First-principles data

crystal	space group	case	experimental value	method	remark	result
SnSiO4	I-4	-	-	HSE06@PBE	-	calculated direct band gap 5.356 eV
Zr2SnPtS8	C2/m, no. 12	2D slab, 2 layers	-	PBE0@PBE	-	CBM depth below vacuum 4.78 eV
AgAlO2	C2/m	-	AgAlO2 (Pna21): optical gap = 2.8 eV (give or take 0.1, at an unstated temperature, by diffuse reflectance, on a powder)	PBE0	-	calculated energy gap 3.13 eV
Ga5AlPAs5	Pm	neutral As-on-Ga antisite (site 5 of 5), 24-atom cell	-	PBE+D3(BJ)	doubtful	net spin magnetization integrated over the cell 0.000 μB
ZrP2	Pnma	-	-	PBE	-	electronic DOS in a window of about ±0.4 eV centered on the Fermi energy 0.183 states/eV per atom
AlTaO4(100)	I-4m2, no. 119	7.6 Å film	-	LDA	-	average nearest-neighbour interatomic distance 1.853 angstrom; slab thickness d between the centres of the outermost atoms 6.067 angstrom; smallest interatomic separation 1.791 angstrom
InGa2ScN4	P3m1	(11-20) surface, 6.7 Å film	-	PBEsol	-	CBM depth below vacuum 3.57 eV
LuScGe2O7	C2	-	-	r2SCAN	doubtful: it includes the strain energy of another functional's geometry	heat of formation -2.79 eV per atom
AlSb	-	-	volume = 28.86 Å³/atom (diffraction)	rSCAN	-	average volume per atom 29.5 Å³ per atom
GeBi2Te4	-	neutral Bi-on-Te antisite (next to 3 Ge) in a sheet, under +1% of biaxial strain in its plane, 28-atom cell	-	HSE06	doubtful	net spin magnetization integrated over the cell 1 μB
ordered Hf0.5Zr0.5N	P-6m2, no. 187	-	-	PET-MAD-S 1.6 (machine-learned potential)	-	average volume per atom 11.8 Å³ per atom
rock-salt PbSe(001)	-	18.3 Å film	-	SevenNet-0 (machine-learned potential)	-	surface energy σ 0.14 J/m2
GdScSi2	Amm2	(110) surface, 8.4 Å film	-	r2SCAN	-	workfunction 3.65 eV
CaAgAs	P31m, no. 157	V(As)^0 defect (next to 6 Ag and 3 Ca), 27-atom cell, from the pure elements	-	LAK	doubtful: it includes the strain energy of another functional's geometry	formation energy E_f 2.21 eV
Ag3NbTe2S2	Cmm2, no. 35	-	-	PET-OMAD-S (machine-learned potential)	-	bulk modulus B_0 26 GPa
CsKO(110)	F-43m, no. 216	7.0 Å film	-	MACE-MPA-0 (machine-learned potential)	-	surface energy σ 0.18 J/m2
Cd2SnSiO6	R3, no. 146	-	-	AM05	-	CBM effective mass 0.19 mₑ
θ-Al2O3	-	-	band gap = 7.4 eV (θ)	PBE0@PBE	-	calculated energy gap 7.00 eV
ScSbSe2Te	R3m, no. 160	-	-	PET-OMAD-S+D3(BJ) (machine-learned potential)	-	average volume per atom 24.6 Å³ per atom
Pb4Sn2Sb2O13	Imm2, no. 44	-	-	SevenNet-l3i5 (machine-learned potential)	-	heat of formation -1.45 eV per atom
ordered Mg0.625Zn0.375	Amm2, no. 38	-	-	PBEsol	-	heat of formation -0.03 eV per atom
In2AlP3	P-3m1, no. 164	-	-	PET-OMAD-S (machine-learned potential)	-	heat of formation -0.12 eV per atom
LiLaSnP2	Pmmm, no. 47	V(Sn)^0 defect, 30-atom cell, from the pure elements	-	AM05	doubtful: it includes the strain energy of another functional's geometry	formation energy E_f 0.15 eV
SnP	P-3m1, no. 164	Pb(Sn) defect, 1 in 18	-	r2SCAN	-	electronic DOS in a window of about ±0.4 eV centered on the Fermi energy 0.165 states/eV per atom